Calculations on GaBa₃O (space group Pm3̄m, cubic) with TM yield a volume of 31.3 Å³/atom.
With PBEsol, we obtain for BiSnGa (space group I4mm, tetragonal) a volume of 24.9 Å³/atom.
Calculations on Pb2GeMgTe4 (space group Cmmm) with PBEsol yield a volume of 30.1 Å³/atom.
With PBEsol, we obtain for MoNb₆ (space group R3̄, rhombohedral) a volume of 17.1 Å³/atom.
With r²SCAN+rVV10, we obtain for WNiSe₄ (space group P2/c, monoclinic) (+1.5% uniaxial strain along [100]) a volume of 19.0 Å³/atom.
Calculations on Hg2ZnTe3 (space group I4/mmm) with r²SCAN+D3(BJ) yield a volume of 26.2 Å³/atom.
With BEEF-vdW, we obtain for SnInPd₄Mn₂ (space group R3̄m, rhombohedral) (no spin) a volume of 16.0 Å³/atom.
With BEEF-vdW, we obtain for ZnWV (space group P3m1, trigonal) (-2% biaxial strain in the (11-20) plane) a volume of 14.4 Å³/atom.
Calculations on FeAl₂V (space group I4̄m2, tetragonal) with SevenNet-0 (machine-learned potential) yield a volume of 13.0 Å³/atom.
With HSE03, we obtain for orthorhombic tungsten monoboride (-1.2% biaxial strain in the (001) plane) a volume of 10.1 Å³/atom. In experiments on unstrained WB (I41/amd), the volume is 10.27 Å³/atom (diffraction).
With HSE06, we obtain for MgBe2Zn2S5 (space group R3m) (-2% biaxial strain in the (10-10) plane) a volume of 17.7 Å³/atom.
With LDA, we obtain for ordered Mg₀.₂₅Hg₀.₇₅S₀.₂₅Te₀.₇₅ (space group R3m, rhombohedral) a volume of 31.5 Å³/atom.
Calculations on NiCoLuAs₂ (space group P4/nmm, tetragonal) with SOGGA yield a volume of 14.8 Å³/atom.
Calculations on tetragonal SrTiO3 (space group I4/mcm) with rigid-ion Morse (force field) (remark: doubtful) yield a volume of 12.1 Å³/atom. When it is measured, the volume is 11.84 Å³/atom (diffraction).
With r2SCAN, we obtain for Ga₂NiIr₂Ti₃Si (space group Amm2, orthorhombic) a volume of 14.3 Å³/atom.
With PET-OMat-S (machine-learned potential), we obtain for NbTi₂CrN₄ (space group I4̄m2, tetragonal) a volume of 9.9 Å³/atom.
With rVV10, we obtain for C₁₀H₈N₂S (space group P1̄, triclinic) (at 4.5 GPa) a volume of 8.5 Å³/atom. Experimentally, C10H8N2S (P-1) at ambient pressure has a volume of 10.49 Å³/atom (120 K, diffraction).
Calculations on cerium nitride (space group Fm3̄m, cubic) (+0.5% biaxial strain in the (111) plane) with PBEsol yield a volume of 15.6 Å³/atom. As measured, unstrained CeN (Fm-3m) has a volume of 15.73 Å³/atom (diffraction).
With r2SCAN, we obtain for HfCaN₂O₈ (space group P3̄, trigonal) a volume of 10.8 Å³/atom.
Calculations on TaMo3S7Te (space group P3m1) with rev-vdW-DF2 yield a volume of 19.0 Å³/atom.
With MACE-MPA-0+D3(BJ) (machine-learned potential), we obtain for Ge2S3H2 (space group R-3) (at 1.5 GPa) a volume of 18.2 Å³/atom.
With SevenNet-0 (machine-learned potential), we obtain for FeV₃Nb₂ (space group R3̄m, rhombohedral) a volume of 14.6 Å³/atom.
Calculations on SnIrZrLi (space group F4̄3m, cubic) with PET-OMAD-S (machine-learned potential) yield a volume of 16.6 Å³/atom.
Calculations on ordered Zn₀.₂Hg₀.₈Se₀.₄Te₀.₆ (space group I4̄m2, tetragonal) (-0.5% biaxial strain in the (001) plane) with PBEsol yield a volume of 30.9 Å³/atom.